DFT results

Measurements on WMoS2Se2 (alloy, P63/mmc) find an optical gap of 1.74 eV (nanostructure, UV-Vis absorbance). DFT (LDA) predicts that WMoS2Se2 in P3m1 (-4.5% biaxial strain in the (0001) plane, other dimensions held) has a computed smallest direct gap of 1.442 eV.

HSEsol gives Zr3Si3N8 in Pm a computed smallest direct gap of 3.035 eV.

HSE06@PBE gives MgAl2N2F2 in F-43m a computed smallest direct gap of 2.371 eV.

DFT (PBEsol) gives CaPbSn2O6 in P4mm (on the lattice of CaPbTi2O6) a computed smallest direct gap of 3.753 eV.

GW (G₀W₀@PBE) predicts that SiGe5 in I-4m2 (at 1.5 GPa) has a computed smallest direct gap of 0.870 eV.

AM05 gives BaSr2MgGe2O8 in P-3m1 a computed smallest direct gap of 3.711 eV.

PBE0 gives Al3PSb2 in Imm2 (on the lattice of Ga3PSb2) a computed smallest direct gap of 2.206 eV.

Measurements on KCl (Fm-3m) find a band gap of 8.7 eV (rock salt, mostly low-temperature values). DFT (LDA) gives rock-salt KCl in Fm-3m a computed smallest direct gap of 5.238 eV.